BaCaTe$_4$ (I422, No. 97)
functional: r2SCAN+rVV10
average volume per atom: 35.1 Å3/atom

AgBi$_3$ (Imm2, No. 44)
functional: r2SCAN+rVV10
average volume per atom: 28.8 Å3/atom

half-Heusler MgPtSb
functional: r²SCAN
average volume per atom: 20.8 Å3/atom

Bi$_4$Te$_3$Se$_3$ (Cm, No. 8)
functional: r2SCAN+rVV10
average volume per atom: 32.1 Å3/atom

MgZrMo3O12 (Pna21)
functional: HSEsol
average volume per atom: 17.8 Å3/atom
expt.: volume 17.60 Å³/atom (298 K, diffraction)

Mg$_3$NiO$_4$ (Pm-3m, No. 221)
functional: r²SCAN
average volume per atom: 9.2 Å3/atom

CaAuBi (F-43m)
functional: r²SCAN
average volume per atom: 27.4 Å3/atom
expt.: volume 26.80 Å³/atom (diffraction)

NaCdAsO$_4$ (Pnma, No. 62)
functional: r²SCAN
average volume per atom: 13.7 Å3/atom
expt.: volume 13.66 Å³/atom (293 K, diffraction)

eta-Mo$_3$Co$_3$N
functional: r²SCAN
average volume per atom: 11.9 Å3/atom

MgGaAlO$_4$ (P4$_1$22, No. 91)
functional: r²SCAN
average volume per atom: 9.6 Å3/atom

CaPdF6 (R-3)
functional: r2SCAN+rVV10
average volume per atom: 13.6 Å3/atom
expt.: volume 14.18 Å³/atom (diffraction)

Ag$_2$InBO$_4$ (I-4, No. 82)
functional: r²SCAN
average volume per atom: 12.4 Å3/atom

Ga$_8$Al$_8$SbAs$_8$P$_7$ (P1, No. 1)
functional: r2SCANh
average volume per atom: 21.9 Å3/atom

La$_{24}$LuIn$_7$O$_{48}$ (Cm, No. 8)
functional: r2SCANh
average volume per atom: 16.4 Å3/atom

KCa(CO$_3$)F (P-6m2, No. 187)
functional: r2SCAN+rVV10
average volume per atom: 14.0 Å3/atom
expt.: volume 14.34 Å³/atom (295 K, diffraction)

ScHf$_3$N$_4$ (Pm-3m, No. 221)
functional: r²SCAN
average volume per atom: 11.5 Å3/atom

Sc$_3$TeSe (P2$_1$/m, No. 11)
functional: r²SCAN
average volume per atom: 22.6 Å3/atom

CuGe$_2$As$_3$ (Cc, No. 9)
functional: r²SCAN
average volume per atom: 22.0 Å3/atom

Sr$_3$BiO$_6$ (R-3, No. 148)
functional: r²SCAN
average volume per atom: 17.5 Å3/atom

Ag$_8$Ga$_8$TeSe$_7$S$_8$ (P1, No. 1)
functional: r2SCANh
average volume per atom: 23.4 Å3/atom

Ba$_5$Ge$_2$N$_6$ (C2/c, No. 15)
functional: HSE
average volume per atom: 20.1 Å3/atom

Ho$_2$Ru$_3$Ga$_9$ (Cmcm, No. 63)
functional: r²SCAN
average volume per atom: 16.5 Å3/atom

TiSn$_2$O$_6$ (P4$_2$/mnm, No. 136)
functional: r2SCAN+rVV10
average volume per atom: 11.5 Å3/atom

Ag$_2$CdSnTe$_4$ (I-42m, No. 121)
functional: r2SCAN+rVV10
average volume per atom: 33.4 Å3/atom